Simulation summary

Task: estimate the a learned potential, on a structure that the potential relaxed and DFT didn't result for Tm2Ti2O5Te2 (I4/mmm).
Answer: volume after relaxation with a machine-learning interatomic potential instead of DFT 17.46 Å3/atom, E_f (MLIP energy and geometry, not DFT-relaxed) -2.872 eV atom⁻¹ and ΔE_MLIP vs. competing phases (MLIP-relaxed, not DFT-relaxed) 80 meV per atom

Task: estimate the a learned potential, on a structure that the potential relaxed and DFT didn't result for ZnNH (C2).
Answer: volume after relaxation with a machine-learning interatomic potential instead of DFT 10.45 Å3/atom, E_f (MLIP energy and geometry, not DFT-relaxed) -0.110 eV atom⁻¹ and ΔE_MLIP vs. competing phases (MLIP-relaxed, not DFT-relaxed) 39 meV per atom

Q: What does a learned potential, on a structure that the potential relaxed and DFT didn't give for Ca6Ti6GeF40 (P-1)?
A: The volume after relaxation with a machine-learning interatomic potential instead of DFT is 15.90 Å3/atom, the E_f (MLIP energy and geometry, not DFT-relaxed) is -3.678 eV atom⁻¹ and the ΔE_MLIP vs. competing phases (MLIP-relaxed, not DFT-relaxed) is 30 meV per atom.

Task: estimate the a learned potential, on a structure that the potential relaxed and DFT didn't result for InRh3Se3 (R-3m).
Answer: volume after relaxation with a machine-learning interatomic potential instead of DFT 17.82 Å3/atom, E_f (MLIP energy and geometry, not DFT-relaxed) -0.278 eV atom⁻¹ and ΔE_MLIP vs. competing phases (MLIP-relaxed, not DFT-relaxed) 252 meV per atom

Q: What does a learned potential, on a structure that the potential relaxed and DFT didn't give for RbLi5O3 (C2/m)?
A: The volume after relaxation with a machine-learning interatomic potential instead of DFT is 11.32 Å3/atom, the E_f (MLIP energy and geometry, not DFT-relaxed) is -1.809 eV atom⁻¹ and the ΔE_MLIP vs. competing phases (MLIP-relaxed, not DFT-relaxed) is 120 meV per atom.

Q: What does a learned potential, on a structure that the potential relaxed and DFT didn't give for TbPtSn (P63mc)?
A: The volume after relaxation with a machine-learning interatomic potential instead of DFT is 21.60 Å3/atom, the E_f (MLIP energy and geometry, not DFT-relaxed) is -1.091 eV atom⁻¹ and the ΔE_MLIP vs. competing phases (MLIP-relaxed, not DFT-relaxed) is 79 meV per atom.

Task: estimate the a learned potential, on a structure that the potential relaxed and DFT didn't result for Fe4SbS3 (P4mm).
Answer: volume after relaxation with a machine-learning interatomic potential instead of DFT 17.99 Å3/atom, E_f (MLIP energy and geometry, not DFT-relaxed) -0.250 eV atom⁻¹ and ΔE_MLIP vs. competing phases (MLIP-relaxed, not DFT-relaxed) 142 meV per atom

Q: What does a learned potential, on a structure that the potential relaxed and DFT didn't give for GeS2O7 (P21)?
A: The volume after relaxation with a machine-learning interatomic potential instead of DFT is 13.27 Å3/atom, the E_f (MLIP energy and geometry, not DFT-relaxed) is -1.360 eV atom⁻¹ and the ΔE_MLIP vs. competing phases (MLIP-relaxed, not DFT-relaxed) is 112 meV per atom.

Q: What does a learned potential, on a structure that the potential relaxed and DFT didn't give for Ba2MnSe3 (C2221)?
A: The volume after relaxation with a machine-learning interatomic potential instead of DFT is 30.77 Å3/atom, the E_f (MLIP energy and geometry, not DFT-relaxed) is -1.892 eV atom⁻¹ and the ΔE_MLIP vs. competing phases (MLIP-relaxed, not DFT-relaxed) is 52 meV per atom.
In the lab, Ba2MnSe3 (Pnma) shows a volume of 30.18 Å³/atom (diffraction).

Task: estimate the a learned potential, on a structure that the potential relaxed and DFT didn't result for Cs2Lu3F11 (I213).
Answer: volume after relaxation with a machine-learning interatomic potential instead of DFT 22.20 Å3/atom, E_f (MLIP energy and geometry, not DFT-relaxed) -3.778 eV atom⁻¹ and ΔE_MLIP vs. competing phases (MLIP-relaxed, not DFT-relaxed) 321 meV per atom

Task: estimate the a learned potential, on a structure that the potential relaxed and DFT didn't result for CoNb2O6 (P42/mnm).
Answer: volume after relaxation with a machine-learning interatomic potential instead of DFT 11.32 Å3/atom, E_f (MLIP energy and geometry, not DFT-relaxed) -2.534 eV atom⁻¹ and ΔE_MLIP vs. competing phases (MLIP-relaxed, not DFT-relaxed) 33 meV per atom
In the lab, CoNb2O6 (Pbcn) shows a volume of 11.32 Å³/atom (diffraction).

Q: What does a learned potential, on a structure that the potential relaxed and DFT didn't give for PbBiFeS4 (P1)?
A: The volume after relaxation with a machine-learning interatomic potential instead of DFT is 23.44 Å3/atom, the E_f (MLIP energy and geometry, not DFT-relaxed) is -0.353 eV atom⁻¹ and the ΔE_MLIP vs. competing phases (MLIP-relaxed, not DFT-relaxed) is 124 meV per atom.

Q: What does a learned potential, on a structure that the potential relaxed and DFT didn't give for Ru2VSb (I4/mmm)?
A: The volume after relaxation with a machine-learning interatomic potential instead of DFT is 14.82 Å3/atom, the E_f (MLIP energy and geometry, not DFT-relaxed) is -0.216 eV atom⁻¹ and the ΔE_MLIP vs. competing phases (MLIP-relaxed, not DFT-relaxed) is 80 meV per atom.

Task: estimate the a learned potential, on a structure that the potential relaxed and DFT didn't result for CsNaSn2 (P21/c).
Answer: volume after relaxation with a machine-learning interatomic potential instead of DFT 40.59 Å3/atom, E_f (MLIP energy and geometry, not DFT-relaxed) -0.285 eV atom⁻¹ and ΔE_MLIP vs. competing phases (MLIP-relaxed, not DFT-relaxed) 39 meV per atom

Task: estimate the a learned potential, on a structure that the potential relaxed and DFT didn't result for Ti2Si (I4/mmm).
Answer: volume after relaxation with a machine-learning interatomic potential instead of DFT 15.60 Å3/atom, E_f (MLIP energy and geometry, not DFT-relaxed) -0.567 eV atom⁻¹ and ΔE_MLIP vs. competing phases (MLIP-relaxed, not DFT-relaxed) 82 meV per atom

Task: estimate the a learned potential, on a structure that the potential relaxed and DFT didn't result for Na6Si2O7 (P1).
Answer: volume after relaxation with a machine-learning interatomic potential instead of DFT 13.65 Å3/atom, E_f (MLIP energy and geometry, not DFT-relaxed) -2.471 eV atom⁻¹ and ΔE_MLIP vs. competing phases (MLIP-relaxed, not DFT-relaxed) 28 meV per atom
Experiment gives Na6Si2O7 (phase not stated) a formation enthalpy of -3583 kJ/mol (298 K).

Task: estimate the a learned potential, on a structure that the potential relaxed and DFT didn't result for Li4GeO4 (P-43m).
Answer: volume after relaxation with a machine-learning interatomic potential instead of DFT 8.92 Å3/atom, E_f (MLIP energy and geometry, not DFT-relaxed) -2.144 eV atom⁻¹ and ΔE_MLIP vs. competing phases (MLIP-relaxed, not DFT-relaxed) 139 meV per atom
Experiment gives Li4GeO4 (Cmcm) a volume of 9.60 Å³/atom (diffraction).

Q: What does a learned potential, on a structure that the potential relaxed and DFT didn't give for NbMo2C2 (Pbcn)?
A: The volume after relaxation with a machine-learning interatomic potential instead of DFT is 11.84 Å3/atom, the E_f (MLIP energy and geometry, not DFT-relaxed) is -0.328 eV atom⁻¹ and the ΔE_MLIP vs. competing phases (MLIP-relaxed, not DFT-relaxed) is 36 meV per atom.

Task: estimate the a learned potential, on a structure that the potential relaxed and DFT didn't result for Ca2Rh2Ge (Fdd2).
Answer: volume after relaxation with a machine-learning interatomic potential instead of DFT 20.66 Å3/atom, E_f (MLIP energy and geometry, not DFT-relaxed) -0.622 eV atom⁻¹ and ΔE_MLIP vs. competing phases (MLIP-relaxed, not DFT-relaxed) 16 meV per atom

Task: estimate the a learned potential, on a structure that the potential relaxed and DFT didn't result for Cs2Hf3F14 (I213).
Answer: volume after relaxation with a machine-learning interatomic potential instead of DFT 15.73 Å3/atom, E_f (MLIP energy and geometry, not DFT-relaxed) -3.797 eV atom⁻¹ and ΔE_MLIP vs. competing phases (MLIP-relaxed, not DFT-relaxed) 104 meV per atom

Q: What does a learned potential, on a structure that the potential relaxed and DFT didn't give for Cs3P7 (P41)?
A: The volume after relaxation with a machine-learning interatomic potential instead of DFT is 33.18 Å3/atom, the E_f (MLIP energy and geometry, not DFT-relaxed) is -0.483 eV atom⁻¹ and the ΔE_MLIP vs. competing phases (MLIP-relaxed, not DFT-relaxed) is 24 meV per atom.

Q: What does a learned potential, on a structure that the potential relaxed and DFT didn't give for NaFe2AsN (Cmcm)?
A: The volume after relaxation with a machine-learning interatomic potential instead of DFT is 13.41 Å3/atom, the E_f (MLIP energy and geometry, not DFT-relaxed) is -0.141 eV atom⁻¹ and the ΔE_MLIP vs. competing phases (MLIP-relaxed, not DFT-relaxed) is 71 meV per atom.

Q: What does a learned potential, on a structure that the potential relaxed and DFT didn't give for NaLi2WO3F3 (P21/m)?
A: The volume after relaxation with a machine-learning interatomic potential instead of DFT is 11.50 Å3/atom, the E_f (MLIP energy and geometry, not DFT-relaxed) is -2.736 eV atom⁻¹ and the ΔE_MLIP vs. competing phases (MLIP-relaxed, not DFT-relaxed) is 37 meV per atom.

Task: estimate the a learned potential, on a structure that the potential relaxed and DFT didn't result for Li4Ni2GaGe3 (R-3m).
Answer: volume after relaxation with a machine-learning interatomic potential instead of DFT 13.17 Å3/atom, E_f (MLIP energy and geometry, not DFT-relaxed) -0.316 eV atom⁻¹ and ΔE_MLIP vs. competing phases (MLIP-relaxed, not DFT-relaxed) 64 meV per atom

Task: estimate the a learned potential, on a structure that the potential relaxed and DFT didn't result for Li3Ga2BH12 (P1).
Answer: volume after relaxation with a machine-learning interatomic potential instead of DFT 10.65 Å3/atom, E_f (MLIP energy and geometry, not DFT-relaxed) -0.196 eV atom⁻¹ and ΔE_MLIP vs. competing phases (MLIP-relaxed, not DFT-relaxed) 39 meV per atom

Q: What does a learned potential, on a structure that the potential relaxed and DFT didn't give for ScVBO4 (Pnma)?
A: The volume after relaxation with a machine-learning interatomic potential instead of DFT is 9.80 Å3/atom, the E_f (MLIP energy and geometry, not DFT-relaxed) is -3.056 eV atom⁻¹ and the ΔE_MLIP vs. competing phases (MLIP-relaxed, not DFT-relaxed) is 10 meV per atom.

Q: What does a learned potential, on a structure that the potential relaxed and DFT didn't give for Pm3Mg45Sn3Bi29 (R3)?
A: The volume after relaxation with a machine-learning interatomic potential instead of DFT is 31.11 Å3/atom, the E_f (MLIP energy and geometry, not DFT-relaxed) is -0.301 eV atom⁻¹ and the ΔE_MLIP vs. competing phases (MLIP-relaxed, not DFT-relaxed) is 68 meV per atom.

Q: What does a learned potential, on a structure that the potential relaxed and DFT didn't give for Ti3N4 (C2/m)?
A: The volume after relaxation with a machine-learning interatomic potential instead of DFT is 10.52 Å3/atom, the E_f (MLIP energy and geometry, not DFT-relaxed) is -1.417 eV atom⁻¹ and the ΔE_MLIP vs. competing phases (MLIP-relaxed, not DFT-relaxed) is 129 meV per atom.

Task: estimate the a learned potential, on a structure that the potential relaxed and DFT didn't result for NaHSi3O7 (Cc).
Answer: volume after relaxation with a machine-learning interatomic potential instead of DFT 13.17 Å3/atom, E_f (MLIP energy and geometry, not DFT-relaxed) -2.781 eV atom⁻¹ and ΔE_MLIP vs. competing phases (MLIP-relaxed, not DFT-relaxed) 31 meV per atom

Q: What does a learned potential, on a structure that the potential relaxed and DFT didn't give for YCo3Ni2 (P6/mmm)?
A: The volume after relaxation with a machine-learning interatomic potential instead of DFT is 13.58 Å3/atom, the E_f (MLIP energy and geometry, not DFT-relaxed) is -0.197 eV atom⁻¹ and the ΔE_MLIP vs. competing phases (MLIP-relaxed, not DFT-relaxed) is 39 meV per atom.

Q: What does a learned potential, on a structure that the potential relaxed and DFT didn't give for Li2CaCr2O8 (C2/m)?
A: The volume after relaxation with a machine-learning interatomic potential instead of DFT is 12.53 Å3/atom, the E_f (MLIP energy and geometry, not DFT-relaxed) is -2.184 eV atom⁻¹ and the ΔE_MLIP vs. competing phases (MLIP-relaxed, not DFT-relaxed) is 48 meV per atom.

Task: estimate the a learned potential, on a structure that the potential relaxed and DFT didn't result for Sm4Mg13Ru4Cd3 (Cmmm).
Answer: volume after relaxation with a machine-learning interatomic potential instead of DFT 21.26 Å3/atom, E_f (MLIP energy and geometry, not DFT-relaxed) -0.139 eV atom⁻¹ and ΔE_MLIP vs. competing phases (MLIP-relaxed, not DFT-relaxed) 11 meV per atom